First-principles data

Within HSE06, monoclinic MgBi2O4 (C2/m, #12) is found to have a volume of 15.1 Å³/atom.

Within PBEsol+DMFT, orthorhombic TiCu2(010) (Cmcm, #63) (t_film = 4.5 Å) is found to have a largest lasting moment of a d shell in the paramagnet of 0.262 μB and a largest instantaneous moment of a d shell of 1.713 μB.

Titanium incorporated on the niobium sublattice (Ti_Nb) (site 1 of 4) in trigonal Nb2W2CN3 (P3m1, #156) (8.33% Ti doping) was studied in PBEsol, where its density of states within about 0.4 eV of the Fermi level equals 0.248 states/eV per atom.

tetragonal Ta3Cr(110) (P4/mmm, #123) (t_film = 4.5 Å) was studied in MS0 (remark: doubtful), where its density of states within about 0.2 eV of the Fermi level equals 1.442 states/eV per atom.

Within r2SCAN+rVV10, Pb substituting for Sn (site 4 of 5) in Sn5Ge3O8 (Pmm2) (1 in 10) is found to have a lattice constant a of 5.247 Å, a lattice constant b of 5.253 Å, a lattice constant c of 9.315 Å, a mean distance from the doped site to its 4 nearest neighbours of 2.344 Å and a change in volume per atom of 1.049 %.

Within PBEsol, monoclinic Rb4Hg2O (C2/m, #12) is found to have a density of states within about 0.2 eV of the Fermi level of 0.356 states/eV per atom.

monoclinic Cu4MnTe2Se2 (C2, #5) was studied in PBEsol, where its calculated band gap equals 0.00 eV.

Within PBEsol, orthorhombic CdZnO2(010) (Pna2_1, #33) (t_film = 6.9 Å) is found to have a calculated smallest direct gap of 0.919 eV.

Within PBEsol, orthorhombic Ca2NbPt3Ge4 (C222, #21) is found to have a density of states within about 0.4 eV of the Fermi level of 0.452 states/eV per atom.

An ultrathin sheet of rhombohedral MgSnGe2O6 (R3, #146) (1-layer) was studied in HSE06+BSE, where its binding energy of the lowest direct exciton equals 1.621 eV and its energy of the lowest bright exciton equals 3.376 eV.

tetragonal HfTa2Ge2(100) (P4/mbm, #127) (t_film = 3.5 Å) was studied in HSE06, where its calculated band gap equals 0.00 eV.

Within r²SCAN, C54-TiSi2 is found to have a lattice constant a of 4.780 Å, a lattice constant b of 8.233 Å, a lattice constant c of 8.531 Å, a density of 4.116 g/cm³, a mean distance to the nearest neighbour of 2.530 Å and a mean distance from Si to its 10 nearest neighbours of 2.665 Å. Experiment gives it a = 4.8, b = 8.268, c = 8.552 Å (diffraction, on the paper's own axes) and a density of 4.07 g/cm³.